Calculated properties

We ran r2SCAN on AgSi in Immm (remark: without LO-TO splitting) and found that its top optical phonon is 407 cm-1.
When Rb2AuCuSe2 in C2/m (+2% uniaxial strain along [001], other dimensions held) is calculated with r2SCAN (remark: without LO-TO splitting), the top optical phonon is 306 cm-1.
We ran PET-OMat-S (machine-learned potential) on Cu3Au-type Pt3Mn (+1.6% biaxial strain in the (110) plane) (remark: without LO-TO splitting) and found that its top optical phonon is 195 cm-1.
When In4CuNi in P4/mmm (at 1.5 GPa) is calculated with r2SCAN (remark: without LO-TO splitting), the top optical phonon is 200 cm-1.
We ran PBEsol on HgAgLiSiSe3Te in P1 (remark: without LO-TO splitting) and found that its top optical phonon is 410 cm-1.
When VNO2F6 in Cmmm (at 3 GPa) is calculated with r2SCAN+D3(BJ) (remark: without LO-TO splitting), the top optical phonon is 2461 cm-1.
When ZnTe in P6422 (+0.75% uniaxial strain along [0001]) is calculated with PET-MAD-S 1.6 (machine-learned potential) (remark: without LO-TO splitting), the top optical phonon is 187 cm-1. In the lab, unstrained ZnTe (zinc blende, F-43m) shows a highest zone-centre phonon of 177 cm⁻¹ (single crystal, 300 K, off-resonance Raman).
We ran PET-OMAD-S (machine-learned potential) on Ca2SrSe3 in P-3m1 (remark: without LO-TO splitting) and found that its top optical phonon is 247 cm-1.
When Cd4SSe3 in Pmn2_1 (at 3 GPa) is calculated with PET-OMAD-S (machine-learned potential) (remark: without LO-TO splitting), the top optical phonon is 291 cm-1.
We ran PBEsol on MgSr5O6 in C2/m (remark: without LO-TO splitting) and found that its top optical phonon is 452 cm-1.
We ran PBEsol on MgZrN2 in R-3m (-1% biaxial strain in the (0001) plane) (remark: without LO-TO splitting) and found that its top optical phonon is 638 cm-1.
We ran PBEsol on NiPtW in P4/nmm (remark: without LO-TO splitting) and found that its top optical phonon is 251 cm-1.
We ran PET-MAD-S 1.6 (machine-learned potential) on RuW2NbN4 in P3m1 (remark: without LO-TO splitting) and found that its top optical phonon is 624 cm-1.
We ran MACE-MPA-0 (machine-learned potential) on GaGeAs in R-3m (on the lattice of GaGeSb) (remark: without LO-TO splitting) and found that its top optical phonon is 216 cm-1.
When zircon VScO4 (at 8 GPa) is calculated with HSE06 (remark: without LO-TO splitting), the top optical phonon is 1004 cm-1. In the lab, VScO4 (I41/amd) at ambient pressure shows a highest zone-centre phonon of 914.2 cm⁻¹ (powder, Raman).
We ran PBEsol on Pt3S8 in R-3 (remark: without LO-TO splitting) and found that its top optical phonon is 444 cm-1.